orthorhombic GeS2 (germanium disulphide) (Fdd2, orthorhombic), under uniaxial strain of -1.6% in the [010] direction
functional: PBEsol
lattice parameter a: 11.03 Å
b-axis lattice constant: 22.19 Å
c lattice constant: 7.983 Å
volumetric mass density: 2.788 g cm⁻³
average nearest-neighbour interatomic distance: 2.226 Å
minimum distance from S to its nearest neighbors: 2.223 Å
expt.: GeS2 (Fdd2): a = 11.66, b = 22.34, c = 6.86 Å (diffraction, on the paper's own axes); unstrained GeS2 (orthorhombic, Fdd2): density 2.94 g/cm³ (single crystal)